At the PBE+D3(BJ) level, ordered In0.25Ga0.75Te0.125Se0.875 (P3m1) shows an electron effective mass of 0.08 electron masses. At the DFT-r2SCAN level, alpha-ThSi2-type LaSi2 (I41/amd) (+6.75% shear strain between [110] and [001]) shows a density of states within about 0.2 eV of the Fermi level of 0.430 states/eV per atom, an energy relative to the unstrained cell of 14.23 meV/atom and a shear stress of 3.078 GPa. At the optB88-vdW level, 1T-hafnium(IV) selenide (P-3m1) (+3% biaxial (0001) strain at constant perpendicular cell length) (remark: without LO-TO splitting) shows a highest zone-center phonon of 196 cm⁻¹. At the PW91 level, niobium stannide (Nb3Sn) (Pm-3m) (-1.5% biaxial (111) strain at constant perpendicular cell length) (remark: doubtful) shows a mean Fermi velocity of 3.041 10⁵ m/s. At the B3PW91 level, As2 In3 Sb1 (P3m1) (remark: doubtful: the run may have ended in a false, metastable or unconverged electronic or spin state) shows a calculated band gap of 0.00 eV. At the SevenNet-0 (machine-learned potential) level, TiSe2O6 (P21/c) (+3% biaxial strain in the (100) plane) shows an energy relative to the unstrained cell of 1.556 meV/atom and a mean in-plane stress, positive in tension of 0.596 GPa. According to DFT-PBE, C1 Ge1 Si2 (P-4m2) (remark: doubtful: it includes the strain energy of another functional's geometry) has a formation energy of 0.33 eV per atom. At the DFT (LDA) level, Cl5 I1 Pb1 Sn1 Tl2 (Pmmm) (remark: doubtful: it includes the strain energy of another functional's geometry) shows a formation energy of -0.91 eV per atom. According to DFT-PBEsol, 21R-SiC (R3m) (+2% biaxial strain in the (0001) plane) has a volume of 10.7 Å³ per atom. Experiment gives unstrained SiC (P3m1) a volume of 10.33 Å³/atom (diffraction). According to SevenNet-0 (machine-learned potential), Li2TaNbSe6 (R3) has a shear modulus (Hill average) of 6.42 GPa, a Young's modulus (Hill average) of 18.13 GPa, an elastic constant C11 of 57.11 GPa, an elastic constant C12 of 17.98 GPa, an elastic constant C13 of 23.45 GPa and an elastic constant C33 of 61.59 GPa. At the DFT-PBEsol level, zinc silicon nitride (ZnSiN2) (R3m) (-1.5% uniaxial deformation along [11-20]) shows a calculated smallest direct gap of 0.665 eV. According to DFT-r2SCAN, cubic strontium titanium oxide has a lattice constant a of 3.913 Å, a density of 5.084 g/cm³ and a mean distance to the nearest neighbour of 2.119 Å. Experimentally, SrTiO3 (Pm-3m) has a = 3.903 Å (cubic perovskite, powder, XRD Rietveld refinement) and a density of 5.1 g/cm³ (cubic, 298 K).